{"compound": "sodium bromide", "space_group": "P6₃/mmc, hexagonal", "system": "input structure: wurtzite (B4)", "observed": "NaBr (Fm-3m): band gap 7.1 eV", "method": "GW (G₀W₀@PBE)", "theoretical band gap [eV]": 6.66}
{"compound": "AlGaB₂N₄", "space_group": "Amm2, orthorhombic", "method": "r2SCAN", "hole mass (harmonic mean over directions) [m_e]": 0.618}
{"compound": "SnSi₇C₈", "space_group": "P3m1, trigonal", "method": "SevenNet-l3i5 (machine-learned potential)", "volume [Å³ per atom]": 11.2}
{"compound": "GaAl₅PAs₅", "space_group": "Cm, monoclinic", "method": "GFN1-xTB (tight binding)", "elastic Debye temperature [K]": 331.4}
{"compound": "GeAsSe", "system": "ultrathin sheet, +3% in-plane biaxial strain", "method": "PET-MAD-S 1.6+D3(BJ) (machine-learned potential)", "lowest optical phonon at the zone centre (negative if imaginary) [cm⁻¹]": 34.19}
{"compound": "cubic sodium tantalate", "space_group": "Pm3̄m, cubic", "method": "PBE", "lowest optical phonon at the zone centre (negative if imaginary) [cm⁻¹]": -49.11}
{"compound": "Ta₃Nb₂Ru₅", "space_group": "P2/m, monoclinic", "method": "MS2", "remark": "doubtful: it includes the strain energy of another functional's geometry", "formation energy [eV per atom]": -0.32}
{"compound": "SiSn", "space_group": "P63/mmc", "method": "LDA", "density of states within about 0.2 eV of the Fermi level [states/eV per atom]": 0.513, "mean Fermi velocity [10⁵ m/s]": 10.64, "energy relative to the I-4m2 structure [meV/atom]": 40.78}
{"compound": "LiRuIn₂", "space_group": "Fm3̄m, cubic", "system": "+4.5% isotropic strain within the (110) plane", "method": "PBE", "density of states within about 0.2 eV of the Fermi level [states/eV per atom]": 0.565, "mean Fermi velocity [10⁵ m/s]": 5.771, "energy relative to the unstrained cell [meV/atom]": 36.76, "mean in-plane stress, positive in tension [GPa]": 6.600}
{"compound": "Ca₃SbPO₈", "space_group": "R3m, rhombohedral", "method": "LAK", "remark": "doubtful", "hole mass (harmonic mean over directions) [m_e]": 3.385}
{"compound": "CdMnTe₂", "space_group": "Cm, monoclinic", "system": "shear strain of +1.5% between the [100] and [010] directions", "method": "SevenNet-0+D3(BJ) (machine-learned potential)", "energy relative to the unstrained cell [meV/atom]": 0.095, "shear stress [GPa]": 0.075}
{"compound": "Ca2Cl3Br", "space_group": "P-6m2", "method": "HSE06+D4", "theoretical smallest direct gap [eV]": 5.226}
{"compound": "HgCd₄Te₅", "space_group": "I4̄, tetragonal", "system": "fixed HgZn₄Te₅ cell", "method": "PBEsol", "mean electron effective mass [electron masses]": 0.06}
{"compound": "DyFeSi2", "space_group": "Immm", "method": "PBE", "lattice constant a [Å]": 4.007, "lattice constant b [Å]": 8.556, "lattice constant c [Å]": 15.33}
{"compound": "WMoN₂", "space_group": "Pmm2, orthorhombic", "system": "+1% isotropic strain within the (010) plane", "method": "PBE+SOC", "density of states within about 0.2 eV of the Fermi level [states/eV per atom]": 0.521, "mean Fermi velocity [10⁵ m/s]": 5.368}
{"compound": "Si7Ge3Sn4", "space_group": "R3m", "system": "+3% biaxial strain in the (10-10) plane", "method": "r2SCAN", "density of states within about 0.4 eV of the Fermi level [states/eV per atom]": 0.128}
{"compound": "NiCu", "space_group": "Cmmm, orthorhombic", "system": "at 12 GPa", "method": "r2SCAN", "remark": "doubtful", "density of states within about 0.2 eV of the Fermi level [states/eV per atom]": 0.780}
{"compound": "Na2TaNbO6", "space_group": "Pm", "method": "PBE0@PBE", "theoretical band gap [eV]": 4.68}
{"compound": "α-titanium", "space_group": "P6₃/mmc, hexagonal", "observed": "volume 17.66 Å³/atom (diffraction)", "method": "LDA", "volume [Å³ per atom]": 16.1}
{"compound": "pilsenite (Bi4Te3)", "space_group": "R-3m", "system": "-3% biaxial strain in the (0001) plane", "method": "SevenNet-0+D3(BJ) (machine-learned potential)", "energy relative to the unstrained cell [meV/atom]": 7.975, "mean in-plane stress, positive in tension [GPa]": -1.341}
{"compound": "InAlO3", "space_group": "R3m", "system": "-2.25% biaxial strain in the (10-10) plane", "method": "PBE", "remark": "without LO-TO splitting", "highest zone-center phonon frequency [cm⁻¹]": 665}
{"compound": "rocksalt lead selenide", "space_group": "Fm3̄m, cubic", "system": "-2% isotropic strain within the (001) plane", "observed": "unstrained PbSe (rocksalt, Fm-3m): smallest direct gap 0.29 eV (300 K)", "method": "GW (G₀W₀@LDA)", "theoretical smallest direct gap [eV]": 0.276}
{"compound": "Ni₄SiGe₃", "space_group": "Pm, monoclinic", "system": "-1.5% isotropic strain within the (010) plane", "method": "PBEsol", "theoretical band gap [eV]": 0.00}
{"compound": "Ca₃SiO", "space_group": "Imma, orthorhombic", "system": "-1% isotropic strain within the (001) plane", "method": "PBE", "longest distance from Ca to its first shell of neighbours [Å]": 2.370, "strain normal to the (001) plane [%]": 0.516}
{"compound": "CoZnAsBr", "space_group": "R3m, rhombohedral", "system": "+1.2% isotropic strain within the (0001) plane", "method": "PET-MAD-S 1.6 (machine-learned potential)", "volume [Å³ per atom]": 21.1}
{"compound": "beta1-PdZn", "system": "+1.6% [001] uniaxial strain", "observed": "unstrained PdZn (P4/mmm): volume 14.06 Å³/atom (diffraction)", "method": "PBE", "volume [Å³ per atom]": 14.4}
{"compound": "RuCoNi₂Si₈", "space_group": "Cm, monoclinic", "system": "shear strain of +5.4% between the [100] and [010] directions", "method": "PBE", "density of states within about 0.4 eV of the Fermi level [states/eV per atom]": 0.292, "energy relative to the unstrained cell [meV/atom]": 5.322, "shear stress [GPa]": 2.338}
{"compound": "WMoS₂Se₂", "space_group": "Pm, monoclinic", "system": "+2% isotropic strain within the (001) plane", "method": "rev-vdW-DF2", "hole mass (harmonic mean over directions) [m_e]": 0.688}
{"compound": "In₃PAs₂", "space_group": "P3m1, trigonal", "system": "-2% [0001] uniaxial strain", "method": "GFN1-xTB (tight binding)", "energy relative to the unstrained cell [meV/atom]": 2.111, "uniaxial stress, positive in tension [GPa]": -1.201}
{"compound": "IrCoNiSi6", "space_group": "Imm2", "method": "PET-OMat-S (machine-learned potential)", "remark": "without LO-TO splitting", "highest zone-center phonon frequency [cm⁻¹]": 394}
{"compound": "monoclinic hafnium oxide", "observed": "band gap 5.7 eV (monoclinic)", "method": "GW (G₀W₀@PBE)", "theoretical band gap [eV]": 5.65}
{"compound": "IrZn", "space_group": "P6₃/mmc, hexagonal", "method": "PBE", "remark": "doubtful", "density of states within about 0.2 eV of the Fermi level [states/eV per atom]": 0.653, "mean Fermi velocity [10⁵ m/s]": 5.821}